Calculations on CuInO2 (P3m1) with PBEsol yield a volume of 14 Å^3/atom. In experiments on CuInO2 (R-3m), the volume is 13.60 Å³/atom (diffraction). With HSE06, we obtain for the alpha-cristobalite-like carbon dioxide (001) surface (5.6 Å slab) an E_vac − E_CBM of 3.0 eV. With PBEsol+U, we obtain for a neutral Cu interstitial in Hf3ZrO8 (Pmm2) (24-atom cell) (remark: doubtful: the moment doesn't fit the electron count, so bands are partly filled on this k-mesh) a net spin magnetisation per cell of 0.618 μ_B and a largest single-site spin moment (m_max) of 0.180 μ_B. Calculations on Se substituting for As (site 2 of 2) in Al8P3As2Sb3 (P3m1) (1 in 6) with PBE yield a lattice constant a of 4.127 Å, a c-axis length of 27.05 Å, a doped-site bond distance d_avg, averaged over the 4 nearest neighbours of 2.593 Å and a change in average atomic volume of 0.488 %. Calculations on the ordered In0.4Ga0.2Al0.4Sb (100) surface (Imm2) (9.1 Å slab) with PET-OMat-S (machine-learned potential) yield a γ_surf of 0.4 J m⁻². With LDA, we obtain for Si substituting for Al (Si_Al) (next to 3 Ni) in Al4CuNi (P3m1) (sublattice concentration 1/16) (remark: doubtful: it includes the strain energy of another functional's geometry) a substitution energy E_sub of 0.1 eV. Calculations on AgTlTe (Pnma) with r²SCAN yield a computed Eg of 0.9 eV. Calculations on a two-dimensional crystal of hafnium ditelluride (HfTe2) (P-3m1) (1-layer-thick film) with LDA yield a work function Φ of 5.0 eV. With PBEsol, we obtain for ordered Mg0.5Cd0.5F2 (P4/mmm) a computed width of the largest electronic gap close to EF of 3.824 eV and a computed gap between the highest occupied and lowest unoccupied levels of 3.824 eV. Calculations on O6PbSiZr (P2) with PBEsol yield a volume of 21 Å^3/atom. With PET-OMat-S (machine-learned potential), we obtain for C2TaZr (R-3m) a volume of 12 Å^3/atom. With r²SCAN, we obtain for a neutral Al-site vacancy (V_Al) (site 4 of 4) in ordered AlP0.75Sb0.25 (Cm) (relative to the pure elements, supercell of 32 atoms) an E_f of 4.9 eV. Calculations on aluminum nitride (AlN) (Fm-3m) with HSEsol yield a computed Eg of 6.0 eV. In the lab, AlN (adamantine, P63mc) shows a band gap of 6.2 eV (300 K). Calculations on the ordered Ga0.5Al0.5P (11-20) surface (P3m1) (7.8 Å slab) with PBEsol (remark: doubtful: it includes the strain energy of another functional's geometry) yield a γ_surf of 0.9 J m⁻². Calculations on the rhombohedral bismuth (0001) surface (15.5 Å slab) with PBE yield a work function Φ of 4.1 eV. Experiment gives Bi (rhombohedral, R-3m) a work function of 4.34 eV. With r²SCAN, we obtain for a two-dimensional crystal of PtS3SeTa a DOS near EF (about ±0.4 eV) of 0.458 states/eV per atom. With LDA, we obtain for a two-dimensional crystal of indium(I) bromide (InBr) (Cmcm) (layer count 3) an E_vac − E_CBM of 3.5 eV. Calculations on the (110) surface of Fe2CoAl (P4/mmm) (3.9 Å film) with PBEsol yield a net spin moment of 1.6 μ_B/atom. Calculations on AlCuNi2 (Pmm2) with EAM (force field) (remark: doubtful: it relaxed to a cell whose proportions differ from the given one's by over 8%; without LO-TO splitting) yield a highest-frequency Γ mode without LO–TO splitting of 290 cm-1. With PBEsol, we obtain for the O4TaW (010) surface (Cmmm) (14.2 Å slab) a work function Φ of 5.1 eV. With LDA, we obtain for I substituting for Se (site 2 of 3) in Ti2SSe3 (P3m1) (1 in 12) a DOS near EF (about ±0.4 eV) of 0.342 states/eV per atom. Calculations on manganese phosphide (MnP) (Pnma) with PBEsol yield a volume of 11 Å^3/atom. Experiment gives it a volume of 12.34 Å³/atom (diffraction). Calculations on the hexagonal cadmium selenide (10-10) surface (7.5 Å slab) with HSE06@PBE yield an E_vac − E_CBM of 4.1 eV. Experiment gives CdSe (hexagonal, P63mc) an electron affinity of 4.95 eV. With rev-vdW-DF2, we obtain for PbBr2 (P-3m1) a lattice constant a of 4.417 Å, a c-axis length of 6.306 Å, a mass per unit volume of 5.721 g/cm^3, an average nearest-neighbor distance ⟨dNN⟩ of 3.058 Å and an average interlayer spacing of 6.306 Å. As measured, PbBr2 (Pnma) has a density of 6.67 g/cm³ (given as specific gravity). With LDA, we obtain for ScAlB2N4 (Pm) a computed Eg of 1.9 eV. With LDA, we obtain for GeSSe (P3m1) a single-crystal elastic constant C44 of 10.98 GPa and a VRH Poisson's ratio of 0.302. With PET-MAD-S 1.6+D3(BJ) (machine-learned potential), we obtain for a two-dimensional crystal of Mo3S4Se2 (Cm) (1-layer-thick film) an enthalpy of formation of -0.9 eV/atom. Calculations on the (11-20) surface of In2AlAs3 (P3m1) (6.4 Å film) with MACE-MPA-0 (machine-learned potential) yield a γ_surf of 0.5 J m⁻². With PBEsol, we obtain for Hf2O8TiW (C222) a mass per unit volume of 7.700 g/cm^3, an average nearest-neighbor distance ⟨dNN⟩ of 2.000 Å, a lattice constant a of 5.549 Å, a b-axis lattice constant of 10.04 Å, a c-axis length of 5.551 Å and an average distance between Ti and its 6 nearest neighbours of 1.999 Å. Calculations on neutral Al on the In site (Al_In) in CuAu-I In0.5Al0.5As (supercell size: 32 atoms) with SCAN yield a computed width of the largest electronic gap close to EF of 1.133 eV and a computed gap between the highest occupied and lowest unoccupied levels of 1.133 eV. With PBE, we obtain for GeO12Si2Sn3 (P1) a computed Eg of 2.5 eV. Calculations on ordered Pt2Si0.25Ge0.75 (P4/mmm) with r2SCAN+D3(BJ)-ATM yield an enthalpy of formation of -0.5 eV/atom.